Simulation summary

Na2AlH5 (P4/mmm) by EV93 => electron band mass 0.48 m0
orthorhombic La₂OsRhSi₄ (Amm2), +2% uniaxial strain along [100] by MS0 => calculated E_g 0.00 eV
trigonal Ga₈HfMn₃ (P3m1), at 1.5 GPa by PBEsol => reflectance R at λ = 589 nm 59.02 %, index of refraction at 589 nm 3.348, imaginary refractive index (589 nm) 3.711, index of refraction at 193 nm 0.802, imaginary refractive index (193 nm) 2.746
orthorhombic MoOs₃ (Pmmn), -0.75% biaxial strain in the (100) plane by PBEsol => calculated E_g 0.00 eV
monoclinic Ba₂GeS₂Se₂ (P2₁/m) by evGW0@PBEsol => calculated E_g 3.27 eV
monoclinic Bi₂O₁₀Te₃ (C2/c) by PBEsol (remark: doubtful) => hole effective mass (harmonic mean over directions) 1.494 m0
AlBN2 (P3m1), +1.5% biaxial strain in the (0001) plane by PBEsol => energy relative to the unstrained structure 5.985 meV per atom, mean in-plane stress (negative in compression) 7.802 GPa
monoclinic Ba₂BiSb₃Se₈ (Cm) by r²SCAN+D3(BJ) => heat of formation -0.87 eV atom⁻¹
orthorhombic CuMnReTa₄W (Pmm2) by r2SCAN => electronic density of states near the Fermi level (within about 0.4 eV) 0.515 states/eV per atom
orthorhombic CoGe₂ (Cmce), +1.5% biaxial strain in the (100) plane by r2SCAN => volume 14.4 A^3/atom
orthorhombic BaIn₂ (Imma) by r2SCAN => Debye temperature Θ_D from the average sound velocity 206.7 K
tetragonal Co₂FeRh (I-4m2) by PET-OMat-S (machine-learned potential) => volume 12.1 A^3/atom
rhombohedral BGaIn₃P₅ (R3m), on the lattice of In3GaBAs5 by HSE06 => calculated E_g 0.41 eV
cubic C₄H₁₂Br₄FeAs (F-43m), +4.5% shear strain between [001] and [110] by rVV10 (remark: doubtful) => electron band mass 8.25 m0
Mg3Cd2ZnTe6 (P-4m2), +1% uniaxial strain along [001] by PET-OMAD-S (machine-learned potential) => volume 32.8 A^3/atom
monoclinic NbO₈Ru₃ (C2/m), at 20 GPa by LDA => electronic density of states near the Fermi level (within about 0.4 eV) 0.657 states/eV per atom
tetragonal CoMnTi₆ (I4/mmm) by SevenNet-0 (machine-learned potential) => heat of formation -0.21 eV atom⁻¹
rhombohedral Co₃IrTaTi (R3m) by r²SCAN+rVV10 => electronic density of states near the Fermi level (within about 0.2 eV) 0.905 states/eV per atom, spin polarization near E_F -24.13 %, highest spin magnetic moment among all atomic sites 1.590 μB
tetragonal Hf₆RhRu (I4/mmm) by r2SCAN => bulk modulus 136 GPa
trigonal NbPtSSe₃ (P3m1) by r²SCAN+D3(BJ) => mass density 7.174 g/cm3, ⟨d_NN⟩ 2.515 Å, a-axis length 3.576 Å, cell length c 11.64 Å, mean distance d_avg of the 6 nearest atoms from the Nb site 2.566 Å
monoclinic Te₆TiVZr (Cm), +1.6% biaxial strain in the (001) plane by r²SCAN+rVV10 => a-axis length 15.10 Å, b lattice parameter 3.874 Å, cell length c 9.406 Å, mass density 6.118 g/cm3, ⟨d_NN⟩ 2.781 Å, min. Zr–1NN distance 2.842 Å
tetragonal N₂O₅Zr₄ (I4cm), -1% biaxial strain in the (110) plane by r²SCAN+rVV10 => calculated E_g 2.72 eV
tetragonal Cd₄PbSe₅ (I4/mmm) by HSE06 => electronic density of states near the Fermi level (within about 0.2 eV) 0.049 states/eV per atom
rhombohedral FeLaO₃ (R-3c), spins up-up-down-down by HSE06 => highest spin magnetic moment among all atomic sites 3.923 μB; vs experiment: FeLaO3 (Pnma): ordered moment = 3.77 μB (powder, for Fe, time-of-flight neutron diffraction)